cubic BaSnO3 (Pm-3m) / PBE+D3 / calculated minimum direct energy gap: 1.20 eV [experiment: smallest direct gap 3.5 eV (cubic perovskite, approximate)]
silver tungstate (Pnn2) / revTPSS (remark: without LO-TO splitting) / highest Γ-point phonon frequency: 855 cm-1 [experiment: Ag2WO4 (Fd-3m): highest zone-centre phonon 912 cm⁻¹ (powder, micro-Raman)]
iodine monochloride (P21/c) / r2SCAN / formation energy per atom: -0.2 eV/atom [experiment: formation enthalpy -8.4 kcal/mol, or -0.182 eV/atom (298 K)]
antifluorite lithium oxide / r²SCAN0 / V/N: 8 Å3/atom [experiment: volume 8.26 Å³/atom (diffraction)]
indium nitride / r2SCAN / lattice parameter a: 3.547 angstrom / c: 5.723 angstrom [experiment: a = 3.548 Å (hexagonal)]
palladium iodate (Pbca) / r²SCAN+rVV10 / lattice parameter a: 5.858 angstrom / lattice constant b: 5.947 angstrom / c: 14.876 angstrom [experiment: a = 5.839, b = 6.037, c = 15.071 Å (293 K, diffraction, on the paper's own axes)]
gamma-Ge3N4 (Fd-3m) / OFR2 / V/N: 10 Å3/atom
corundum-type Mg4Ta2O9 (P-3c1) / r²SCAN0 / lattice parameter a: 5.126 angstrom / c: 13.954 angstrom [experiment: a = 5.163, c = 14.035 Å (single crystal, single-crystal X-ray diffraction)]